Calculated properties

- Ca2 Fe1 Hg2 O5 (space group C2/m): r²SCAN+U E_form -1.9 eV atom⁻¹
- Fe8 Ir5 Ru3 (space group Pm3̄m): r2SCAN E_form -0.1 eV atom⁻¹
- defect chalcopyrite zinc gallium telluride: r2SCAN mass density 5.51 g/cc, signed distance to the hull of all other phases (positive above) -16 meV per atom, E_coh 2.79 eV atom⁻¹ [experimental value: density = 5.67 g/cm³ (defect chalcopyrite, structure type marked uncertain)]
- Heusler Rh2MnGe (space group Fm-3m): r²SCAN+rVV10 magnetic moment 1.3 μB/atom [experimental value: saturation moment per atom = 1.155 μB (saturation magnetisation)]
- Co1 O6 Sb1 Sr2 (space group C2/m): r²SCAN+U volume 12 Å³ per atom
- BaPbF4 (space group P4/nmm): r²SCAN+rVV10 magnetic moment 0.0 μB/atom
- Mn4Fe2Si2B (space group Amm2): r2SCAN E_form -0.3 eV atom⁻¹
- Ba4 Hg1 Mg1 P4 (space group Cm): r²SCAN+rVV10 magnetic moment 0.0 μB/atom
- Au1 Na2 Sb1 (space group Cmcm): HSE06 calculated VBM–CBM gap 0.7 eV
- SrB2O2F4 (space group P21/c): PBE E_form -3.1 eV atom⁻¹
- B4 Mn1 Ti1 (space group P6/mmm): r2SCAN magnetic moment 0.0 μB/atom
- As1 Be1 Cs1 O4 (space group F4̄3m): DD-r²SCANH with spin-orbit coupling calculated VBM–CBM gap 8.5 eV
- Li9 Mo1 O32 Tc7 (space group Amm2): r2SCAN Bader charge on O -0.91 e
- Bi1 Fe1 K1 La1 O6 (space group C2/c): r²SCAN+U E_form -2.1 eV atom⁻¹
- Cl6 Cr1 Cs2 In1 (space group Fm3̄m): r²SCAN+U+rVV10 mass density 3.68 g/cc, signed distance to the hull of all other phases (positive above) 28 meV per atom
- Mn3BiSb2 (space group P63/mmc): r2SCAN calculated VBM–CBM gap 0.0 eV
- Fe6 Ga6 Nb1 (space group P6/mmm): r2SCAN largest atomic magnetic moment 2.49 μB, μ_0M 0.00 T, Fermi-level spin polarization magnitude 0.0 %, E(lowest non-FM order) − E(FM) -9 meV per magnetic atom
- sodium lutetium double tungstate (space group I4̄): r2SCAN electronic part of the relative permittivity at the r²SCAN level 3.87
- As2 Be1 Ga1 K1 (space group I4̄m2): Slack's formula on r²SCAN+rVV10's elastic constants lattice thermal conductivity at 300 K from the Slack model 3.3 W/(m·K)
- B4 Fe1 Ti1 (space group P6/mmm): r2SCAN volume 8 Å³ per atom
- Bi1 I3 Li4 Se2 (space group R3̄m): r²SCAN with spin-orbit coupling VBM spin splitting (r2SCAN) 0.000 meV, Rashba parameter at the VBM (r2SCAN) 0.00 eV Å, r2SCAN spin splitting at the conduction band minimum 0.000 meV, α_R (CBM, r2SCAN) 0.00 eV Å, valley splitting Δ_v of the valence band edge at the r²SCAN level 0.000 meV
- tetralithium orthosilicate (space group P4̄2₁c): r2SCAN magnetic moment 0.0 μB/atom
- Al3 B4 Be5 (space group P4̄m2): PBE bulk modulus B 141 GPa
- Tl4GaCl5 (space group R-3m): PBE mass density 5.29 g/cc, E_coh 2.76 eV atom⁻¹
- Cd1 P2 Sr2 (space group Cmc2₁): HSE06 calculated VBM–CBM gap 1.6 eV
- Al1 O4 Rb1 Ti1 (space group Imm2): r2SCAN volume 17 Å³ per atom
- Rb4ZnFe2GeS8 (space group P2): r2SCAN E_form -1.1 eV atom⁻¹
- C2 Hg1 N2 Pd1 (space group I4/mmm): LDA magnetic moment 0.0 μB/atom
- Mg1 N3 Zr2 (space group Immm): r2SCAN magnetic moment 0.0 μB/atom
- I5 La2 Rb1 (space group I4/mcm): HSE06 calculated VBM–CBM gap 0.8 eV
- Mn7Cl12 (space group R-3m): r²SCAN+U+rVV10 volume 23 Å³ per atom
- Cu1 O6 Sr2 Ta1 (space group I4/m): r2SCAN E_form -2.6 eV atom⁻¹